Calculated properties

Hf9Mo4B [P63/mmc] by r2SCAN → bulk modulus 151 GPa
B2 ZrCo by r2SCAN → bulk modulus 133 GPa; vs measured: bulk modulus = 140 GPa (polycrystal, 296 K, ultrasonic)
GeSb4Te4 [P-3m1] by r2SCAN+rVV10 → bulk modulus 37 GPa
stannite Cu2BeSnSe4 [I-42m] by r2SCAN+rVV10 → bulk modulus 71 GPa
ReSi [P213] by PBEsol → bulk modulus 269 GPa
K2Si4O9 [P-1] by r2SCAN → bulk modulus 24 GPa
LaCrAsO [P4/nmm] by r2SCAN → bulk modulus 78 GPa
GeMoO2 [R-3m] by r2SCAN → bulk modulus 150 GPa
Gd2OSeF2 [P63/m] by r2SCAN → bulk modulus 93 GPa
kyanite (Al2SiO5) [P-1] by r2SCAN → bulk modulus 192 GPa; vs measured: bulk modulus = 190 GPa (kyanite, with K' = 4)
HgZn2Te3 [Imm2] by r2SCAN+rVV10 → bulk modulus 49 GPa
La3Mg7Ir4 [C2/m] by PBEsol → bulk modulus 77 GPa